First-principles data

* CoGe$_{6}$Ni$_{2}$ in I4/mmm, (001) biaxial strain, ε = -1%: MACE-MPA-0 (machine-learned potential) volume 15.6 Å³ per atom
* ScTlMo2O8 in P-3m1, -2.4% uniaxial strain along [0001]: DFT (LDA) calculated smallest direct gap 3.288 eV
* ordered GaTe$_{0.25}$Se$_{0.75}$ in P3m1, +2.25% [11-20] uniaxial strain, lateral dimensions fixed: rVV10 mean distance to the nearest neighbour 2.529 Å, shortest distance from Te to its first shell of neighbours 2.663 Å, longest distance from Te to its first shell of neighbours 2.671 Å
* K4NiAs2 in Cmcm: DFT-PBE lattice constant a 5.682 Å, lattice constant b 10.05 Å, lattice constant c 16.08 Å
* Ni$_{2}$PdSi$_{8}$Ti in Cmmm: DFT-PBEsol density 4.735 g/cm³, mean distance to the nearest neighbour 2.370 Å, lattice constant a 7.272 Å, lattice constant b 13.11 Å, lattice constant c 3.653 Å, mean distance from the Pd site to its 8 nearest neighbours 2.589 Å
* Al$_{2}$As$_{2}$InP in Imm2: HSE06@PBE calculated band gap 1.81 eV
* Sc3InAlN5 in R3m: PET-OMat-S (machine-learned potential) shear modulus (Hill average) 113.9 GPa, Young's modulus (Hill average) 286.1 GPa, elastic constant C11 373.9 GPa, elastic constant C12 124.6 GPa, elastic constant C13 90.29 GPa, elastic constant C33 397.2 GPa
* PtBi2 in P-3m1: PET-MAD-S 1.6 (machine-learned potential) formation energy -0.21 eV per atom
* niobium disulphide, atomically thin sheet: r²SCAN+rVV10 work function 6.23 eV
* MnP-type nickel monosilicide, (001) biaxial strain, ε = +1.5%: DFT-PBE calculated band gap 0.00 eV [experimental value: unstrained NiSi (Pnma): band gap = 0 eV (a metal, no gap)]
* wurtzite indium(III) antimonide in P6$_{3}$mc: DFT-PBE (remark: doubtful) elastic constant C44 15.77 GPa, Poisson's ratio (Hill average) 0.288, Vickers hardness (empirical estimate) 2.777 GPa, longitudinal speed of sound in a polycrystal 3.375 km/s, transverse speed of sound in a polycrystal 1.842 km/s, elastic Debye temperature 184.8 K [experimental value: InSb (F-43m): Poisson's ratio = 0.298 (isotropic average of measured elastic constants), longitudinal speed of sound = 3.59 km/s (293 K), transverse speed of sound = 1.91 km/s (293 K); InSb (sphalerite, F-43m): Debye temperature = 204 K (300 K); InSb (zincblende, F-43m): microindentation hardness = 217 kgf/mm² (polycrystal)]
* ordered MnS$_{0.5}$Se$_{0.5}$ in C2/m, ε_[001] = -0.8%, uniaxial: hybrid DFT (HSE06) calculated band gap 2.23 eV
* CaPbHf2O6 in Amm2: GW (G0W0@PBE) calculated smallest direct gap 4.437 eV
* edgarbaileyite (Hg$_{6}$O$_{7}$Si$_{2}$), (010) biaxial strain, ε = -2%: DFT-PBEsol volume 16.8 Å³ per atom [experimental value: unstrained Hg6O7Si2 (C2/m): volume = 16.74 Å³/atom (diffraction)]
* zinc metastannate in R32, (0001) biaxial strain, ε = -1.2%: DFT-PBE strain normal to the (0001) plane 0.996 %
* 4H-silicon carbide: PET-OMat-S (machine-learned potential) energy relative to the P3m1 structure -447.8 meV/atom